DFT results

- Rb<sub>3</sub>Al<sub>2</sub>GaBi<sub>3</sub>H<sub>3</sub> in R3, +2% uniaxial strain along [1-100]: DFT-HSE06 calculated direct gap E<sub>g</sub>,dir 0.731 eV, strain energy E<sub>s</sub> 1.676 meV atom⁻¹, stress along the uniaxial loading direction (positive for tension) 0.944 GPa
- AcCuOTe in P4/nmm, -1% biaxial strain in the (001) plane: DD-RSH-CAM calculated direct gap E<sub>g</sub>,dir 2.694 eV
- 2H-silicon carbide, +1.5% biaxial strain in the (11-20) plane, other dimensions held: DD-r²SCANH calculated direct gap E<sub>g</sub>,dir 5.344 eV [experiment: unstrained SiC (cubic, F-43m): smallest direct gap = 6.0 eV (300 K)]
- ordered Ga<sub>0.8</sub>Al<sub>0.2</sub>P<sub>0.6</sub>As<sub>0.4</sub> in Imm2: DFT (LDA) calculated direct gap E<sub>g</sub>,dir 1.279 eV
- B<sub>2</sub>NAs in P-4m2, +1.6% uniaxial strain along [001], other dimensions held: CAM-B3LYP calculated direct gap E<sub>g</sub>,dir 3.905 eV
- ordered Hg<sub>0.5</sub>Zn<sub>0.5</sub>Se<sub>0.5</sub>S<sub>0.5</sub> in Cc, +2.4% uniaxial strain along [010], other dimensions held: WC (remark: doubtful: the gap is so narrow that the bands may be crossed or inverted) calculated direct gap E<sub>g</sub>,dir 0.088 eV
- In<sub>4</sub>Ga<sub>3</sub>P<sub>2</sub>As<sub>5</sub> in R3m: HSE12+SOC calculated direct gap E<sub>g</sub>,dir 0.574 eV
- MgGaAlO4 in Imma: DFT-HSE06 calculated direct gap E<sub>g</sub>,dir 5.829 eV
- ordered AgIn<sub>0.5</sub>Ga<sub>0.5</sub>Te<sub>2</sub> in I-4, at 8 GPa: DFT-HSE06 calculated direct gap E<sub>g</sub>,dir 1.541 eV [experiment: AgIn0.5Ga0.5Te2 (alloy, I-42d): band gap = 1.16 eV (film, 295 K, optical absorption edge)]
- Ca<sub>3</sub>PBr<sub>3</sub> in Pm-3m: DFT-HSE06 calculated direct gap E<sub>g</sub>,dir 2.596 eV, hole conductivity effective mass (directional harmonic mean) 0.444 m₀, Voigt–Reuss–Hill shear modulus 25.61 GPa, Hill-averaged Young's modulus 62.90 GPa, elastic modulus C<sub>11</sub> 88.66 GPa, elastic modulus C<sub>12</sub> 13.47 GPa
- InAlGa2Sb4 in Amm2: DFT-HSE06 calculated direct gap E<sub>g</sub>,dir 0.718 eV
- ordered In<sub>0.5</sub>Ga<sub>0.5</sub>As<sub>0.25</sub>P<sub>0.75</sub> in P3m1: DFT (LDA) (remark: doubtful: the gap is so narrow that the bands may be crossed or inverted) calculated direct gap E<sub>g</sub>,dir 0.110 eV
- ordered In<sub>0.25</sub>Ga<sub>0.5</sub>Al<sub>0.25</sub>P in I-42m: DFT-HSE06 calculated direct gap E<sub>g</sub>,dir 2.336 eV
- Li<sub>3</sub>AsSe<sub>4</sub> in P-43m: HSEsol calculated direct gap E<sub>g</sub>,dir 1.086 eV
- CsPbBr3 in R-3c, +3% biaxial strain in the (0001) plane, other dimensions held: ωB97X calculated direct gap E<sub>g</sub>,dir 6.761 eV, strain energy E<sub>s</sub> 11.45 meV atom⁻¹, mean in-plane stress σ<sub>∥</sub> (positive = tensile) 1.444 GPa
- LaYTa2O8 in P2, +2.4% biaxial strain in the (001) plane: DFT-HSE06 calculated direct gap E<sub>g</sub>,dir 5.780 eV
- Sr<sub>2</sub>PdSe in R-3m: mTASK calculated direct gap E<sub>g</sub>,dir 1.551 eV
- kesterite CZTSe: DFT-HSE06 calculated direct gap E<sub>g</sub>,dir 0.776 eV [experiment: band gap = 1.0 eV (tetragonal)]
- AgCuIn<sub>2</sub>Te<sub>4</sub> in I-42m, -2% biaxial strain in the (001) plane: B3LYP calculated direct gap E<sub>g</sub>,dir 0.975 eV
- Ba<sub>2</sub>CaO<sub>3</sub> in C2/c, +3.6% shear strain between [001] and [010]: DFT-HSE06 calculated direct gap E<sub>g</sub>,dir 4.530 eV
- molybdenum dinitride (MoN<sub>2</sub>) in P6<sub>3</sub>/mmc, +2.4% uniaxial strain along [11-20]: AM05 calculated direct gap E<sub>g</sub>,dir 1.147 eV
- orthorhombic calcium tin oxide: DFT-PBEsol calculated direct gap E<sub>g</sub>,dir 2.717 eV
- Ti<sub>3</sub>Pt<sub>3</sub>Pb<sub>2</sub>Si in P3m1: DD-RSH-CAM calculated direct gap E<sub>g</sub>,dir 1.330 eV
- chalcopyrite BeGeN<sub>2</sub>: LAK calculated direct gap E<sub>g</sub>,dir 4.357 eV [experiment: BeGeN2 (Pmc21): band gap = 4.9 eV (powder, diffuse reflectance)]
- NaLi<sub>2</sub>SbBr<sub>6</sub> in R-3: DFT-HSE06 calculated direct gap E<sub>g</sub>,dir 3.777 eV, hole conductivity effective mass (directional harmonic mean) 2.913 m₀
- calcium zinc oxysulfide (CaZnOS) in P6<sub>3</sub>mc, +0.75% uniaxial strain along [11-20]: DFT-HSE06 calculated direct gap E<sub>g</sub>,dir 4.035 eV [experiment: unstrained CaZnOS (P63mc): band gap = 4.27 eV (powder, diffuse reflectance)]
- CuAl3As2Se2 in P-4m2: SCAN0 calculated direct gap E<sub>g</sub>,dir 2.936 eV
- orthorhombic LaGaO3 in Pnma: optB88-vdW calculated direct gap E<sub>g</sub>,dir 3.669 eV [experiment: band gap = 4.4 eV]
- chalcopyrite zinc tin nitride, +2% uniaxial strain along [001]: mBJ calculated direct gap E<sub>g</sub>,dir 0.988 eV
- magnesium metagermanate ilmenite, +3% biaxial strain in the (10-10) plane: LDA (VWN) calculated direct gap E<sub>g</sub>,dir 3.757 eV [experiment: unstrained MgGeO3 (Pbca): optical gap = 5.68 eV (polycrystal, 295 K, diffuse reflectance)]
- In2Al3As3P2 in Imm2, at 4 GPa: TASK calculated direct gap E<sub>g</sub>,dir 2.141 eV
- ordered Si<sub>0.5</sub>Ge<sub>0.5</sub> in P3m1: M05-2X calculated direct gap E<sub>g</sub>,dir 3.155 eV